Simulation summary

formula & symmetry & functional & result & expt. \\
\hline
La4YIn5 & P4/mmm, no. 123 & PET-OMat-S (machine-learned potential) & shear modulus (Hill average) 16.91 GPa; Young's modulus (Hill average) 45.46 GPa; elastic constant C11 53.72 GPa; elastic constant C12 46.17 GPa; elastic constant C13 44.86 GPa; elastic constant C33 59.34 GPa & - \\
wolframite-type GaTaO4 & - & PBEsol & shear modulus (Hill average) 89.15 GPa; Young's modulus (Hill average) 234.6 GPa; Poisson's ratio (Hill average) 0.316; longitudinal speed of sound in a polycrystal 6.350 km/s; transverse speed of sound in a polycrystal 3.295 km/s & - \\
CaSn2 & R-3m, no. 166 & PET-OMat-S (machine-learned potential) & shear modulus (Hill average) 16.37 GPa; Young's modulus (Hill average) 42.21 GPa; elastic constant C11 61.53 GPa; elastic constant C12 22.11 GPa; elastic constant C13 26.86 GPa; elastic constant C33 35.43 GPa & - \\
Ba7SrPd2Au6 & Fmm2 & MACE-MPA-0 (machine-learned potential) & shear modulus (Hill average) 14.00 GPa; Young's modulus (Hill average) 36.32 GPa; highest zone-centre vibration of the computed cell 99.72 cm⁻¹; energy of mixing from Sr4PdAu3 and Ba4PdAu3 in the Pmm2 structure 4.126 meV/atom; Poisson's ratio (Hill average) 0.297; longitudinal speed of sound in a polycrystal 2.532 km/s & - \\
Mg2TeCl2 & C2/m, no. 12 & rev-vdW-DF2 & shear modulus (Hill average) 15.89 GPa; Young's modulus (Hill average) 39.92 GPa; Poisson's ratio (Hill average) 0.256; longitudinal speed of sound in a polycrystal 3.786 km/s; transverse speed of sound in a polycrystal 2.169 km/s; elastic Debye temperature 247.7 K & - \\
Cr3NAs & I4/mcm, no. 140 & PET-OMat-S (machine-learned potential) & shear modulus (Hill average) 83.18 GPa; Young's modulus (Hill average) 217.0 GPa; elastic constant C11 329.7 GPa; elastic constant C12 111.2 GPa; elastic constant C13 118.5 GPa; elastic constant C33 308.7 GPa & - \\
FeCo4NiPd2 & Cm & EAM (force field) & shear modulus (Hill average) 54.51 GPa; Young's modulus (Hill average) 147.3 GPa; highest zone-centre vibration of the computed cell 289.5 cm⁻¹; energy of mixing from FeCo4Pd3 and FeCo4Ni3 in the Pm structure 12.80 meV/atom; Poisson's ratio (Hill average) 0.351; longitudinal speed of sound in a polycrystal 4.994 km/s & - \\
Fe4Pt5Ni & P4/mmm & EAM (force field) & shear modulus (Hill average) 56.79 GPa; Young's modulus (Hill average) 156.5 GPa; elastic constant C11 315.5 GPa; elastic constant C12 145.5 GPa; elastic constant C13 194.5 GPa; elastic constant C33 227.8 GPa & - \\
In5GaSe3S3 & Cm, no. 8 & rVV10 & shear modulus (Hill average) 14.76 GPa; Young's modulus (Hill average) 37.89 GPa; Poisson's ratio (Hill average) 0.283 & - \\
BaPdIn & P2_13, no. 198 & PET-OMat-S (machine-learned potential) & shear modulus (Hill average) 9.26 GPa; Young's modulus (Hill average) 25.52 GPa; elastic constant C11 47.20 GPa; elastic constant C12 28.86 GPa; elastic constant C44 9.32 GPa; Poisson's ratio (Hill average) 0.378 & - \\
CdZn4Te5 & Cm, no. 8 & SevenNet-l3i5 (machine-learned potential) & shear modulus (Hill average) 17.64 GPa; Young's modulus (Hill average) 46.48 GPa; Poisson's ratio (Hill average) 0.318; longitudinal speed of sound in a polycrystal 3.481 km/s; transverse speed of sound in a polycrystal 1.799 km/s; elastic Debye temperature 191.2 K & - \\
Ti2Cr2C3 & C2/m, no. 12 & SevenNet-0 (machine-learned potential) & shear modulus (Hill average) 86.37 GPa; Young's modulus (Hill average) 219.9 GPa; Poisson's ratio (Hill average) 0.273; longitudinal speed of sound in a polycrystal 7.277 km/s; transverse speed of sound in a polycrystal 4.065 km/s; elastic Debye temperature 611.4 K & - \\
CaNi4Sb2 & P42/mnm & MACE-MPA-0 (machine-learned potential) & shear modulus (Hill average) 37.60 GPa; Young's modulus (Hill average) 100.9 GPa; elastic constant C11 122.0 GPa; elastic constant C12 88.59 GPa; elastic constant C13 93.61 GPa; elastic constant C33 177.9 GPa & - \\
CdSiPAs & I2_12_12_1, no. 24 & PBEsol & shear modulus (Hill average) 35.83 GPa; Young's modulus (Hill average) 92.65 GPa; Poisson's ratio (Hill average) 0.293; longitudinal speed of sound in a polycrystal 5.165 km/s; transverse speed of sound in a polycrystal 2.795 km/s; elastic Debye temperature 329.9 K & - \\
GdScO3 & Pnma, no. 62 & SevenNet-l3i5+D3(BJ) (machine-learned potential) & shear modulus (Hill average) 75.36 GPa; Young's modulus (Hill average) 196.1 GPa; Poisson's ratio (Hill average) 0.301; longitudinal speed of sound in a polycrystal 6.314 km/s; transverse speed of sound in a polycrystal 3.369 km/s; elastic Debye temperature 482.6 K & longitudinal speed of sound 6.567 km/s, transverse speed of sound 3.554 km/s \\
Ba2CN2Br2 & C2/m, no. 12 & PET-OMat-S (machine-learned potential) & shear modulus (Hill average) 10.64 GPa; Young's modulus (Hill average) 28.58 GPa; Poisson's ratio (Hill average) 0.343; longitudinal speed of sound in a polycrystal 3.308 km/s; transverse speed of sound in a polycrystal 1.619 km/s; elastic Debye temperature 178.9 K & - \\
LuSc5IrO12 & P1, no. 1 & PBEsol & shear modulus (Hill average) 74.45 GPa; Young's modulus (Hill average) 194.9 GPa; highest zone-centre vibration of the computed cell 736.1 cm⁻¹; largest spin moment on one atom 1.249 μB; energy of mixing from Sc6IrO12 and Lu6IrO12 in the R-3 structure 2.902 meV/atom; Poisson's ratio (Hill average) 0.309 & - \\
Fe2MoMn & Immm, no. 71 & PET-OMat-S (machine-learned potential) & shear modulus (Hill average) 75.17 GPa; Young's modulus (Hill average) 197.1 GPa; elastic constant C11 305.2 GPa; elastic constant C12 67.45 GPa; elastic constant C13 148.7 GPa; elastic constant C33 226.3 GPa & - \\
Mo2S2SeTe & C2/m, no. 12 & MACE-MPA-0+D3(BJ) (machine-learned potential) & shear modulus (Hill average) 31.11 GPa; Young's modulus (Hill average) 78.43 GPa; Poisson's ratio (Hill average) 0.260 & - \\
Co2Pt2Cu5 & Imm2, no. 44 & EAM (force field) & shear modulus (Hill average) 54.56 GPa; Young's modulus (Hill average) 147.5 GPa; highest zone-centre vibration of the computed cell 257.4 cm⁻¹; energy of mixing from Co4Cu5 and Pt4Cu5 in the I4/mmm structure -22.00 meV/atom; Poisson's ratio (Hill average) 0.352; longitudinal speed of sound in a polycrystal 4.294 km/s & - \\
Ir3Cu2 & R-3m, no. 166 & MACE-MPA-0 (machine-learned potential) & shear modulus (Hill average) 115.0 GPa; Young's modulus (Hill average) 302.3 GPa; elastic constant C11 508.7 GPa; elastic constant C12 216.0 GPa; elastic constant C13 151.1 GPa; elastic constant C33 413.4 GPa & - \\
Ni4Au3In2 & C2/m, no. 12 & MACE-MPA-0 (machine-learned potential) & shear modulus (Hill average) 22.82 GPa; Young's modulus (Hill average) 64.83 GPa; highest zone-centre vibration of the computed cell 176.5 cm⁻¹; Poisson's ratio (Hill average) 0.420; longitudinal speed of sound in a polycrystal 3.607 km/s; transverse speed of sound in a polycrystal 1.337 km/s & - \\
Ni2CuAg5Al2 & Pm & EAM (force field) & shear modulus (Hill average) 35.43 GPa; Young's modulus (Hill average) 96.51 GPa; highest zone-centre vibration of the computed cell 293.5 cm⁻¹; energy of mixing from NiCu3Al and NiAg3Al in the R3m structure 15.92 meV/atom; Poisson's ratio (Hill average) 0.362; longitudinal speed of sound in a polycrystal 4.441 km/s & - \\
Pt4Cu3 & I4/mmm, no. 139 & MEAM (force field) & shear modulus (Hill average) 57.71 GPa; Young's modulus (Hill average) 157.6 GPa; elastic constant C11 298.0 GPa; elastic constant C12 168.6 GPa; elastic constant C13 163.9 GPa; elastic constant C33 207.8 GPa & - \\